Within revTPSS, a two-dimensional (2D) nanosheet of vanadium(III) chloride (remark: not the ground state) is found to have a maximum local spin moment of 1.798 μB.

Within PET-MAD-S 1.6 (machine-learned potential), titanium aluminum carbide 312 in P6₃/mmc, no. 194 is found to have a volume of 12.8 A^3/atom.

Within PBE, O₅TiW in Pmm2, no. 25 is found to have a lattice parameter a of 3.837 Å, a b-axis length of 12.80 Å, a c-axis length of 3.851 Å, a density of 5.473 g/cm^3 and a mean NN distance of 1.823 Å.

Mg2Sb in Fm-3m (on the lattice of Mg2Pb) was studied in SevenNet-0 (machine-learned potential), where its G_Hill equals 10.00 GPa, its aggregate Young's modulus Y (VRH) equals 27.30 GPa, its elastic stiffness constant C11 equals 45.83 GPa, its elastic stiffness constant C12 equals 27.71 GPa, its elastic stiffness constant C44 equals 10.68 GPa and its Poisson's ratio from the Hill-averaged bulk and shear moduli equals 0.365.

Ba₃O₉SrTa₂ in P6₃/mmc, no. 194 was studied in r²SCAN, where its directional harmonic mean hole mass ⟨1/m_h*⟩⁻¹ equals 2.625 mₑ.

Experiment gives LiCl (Fm-3m) a highest zone-centre phonon of 201 cm⁻¹ (film, far-infrared transmission). rock-salt lithium chloride in Fm3̄m, no. 225 (+1% (001) biaxial strain) was studied in PBE+D4 (remark: without LO-TO splitting), where its highest optical phonon frequency at Γ equals 215 cm⁻¹.

CuAu-ordered AsGa₂Sb in P4̄m2, no. 115 was studied in PET-OMat-S (machine-learned potential), where its volume equals 26.9 A^3/atom.

O₆SnSr₂Ti in Fm3̄m, no. 225 ([110] axis strained uniaxially by +2%) was studied in PBEsol, where its volume equals 12.7 A^3/atom.